Simulation summary

B1 GaN / GGA-PBEsol / calculated minimum direct band gap: 2.790 eV [experiment: GaN (wurtzite, P63mc): band gap = 3.3 eV]
bismuth telluride (BiTe2) in C2/m, sheet, 3 layers / HSE06+D3(BJ) / calculated minimum direct band gap: 0.943 eV / directionally averaged hole effective mass (harmonic mean): 0.154 mₑ
half-Heusler ZrPdGe (110) surface, 10.8 Å film / HSE / calculated minimum direct band gap: 0.465 eV
copper indium aluminum telluride (Cu2InAlTe4) in I-4, (100) surface, 6.1 Å film / HSE / calculated minimum direct band gap: 1.541 eV
BiGaO3 in Pcca, (001) surface, 14.9 Å film / vdW-DF / calculated minimum direct band gap: 2.070 eV
Y2S2Se (100) surface in Immm, 12.0 Å film / HSEsol / calculated minimum direct band gap: 2.309 eV
BiSBr in P2_1/m / TASK / calculated minimum direct band gap: 2.925 eV [experiment: BiSBr (Pnma): smallest direct gap = 2.25 eV (nanostructure, optical absorption)]
Cs2WO2F4 (010) surface in C2/m, 12.3 Å film / HISS / calculated minimum direct band gap: 5.025 eV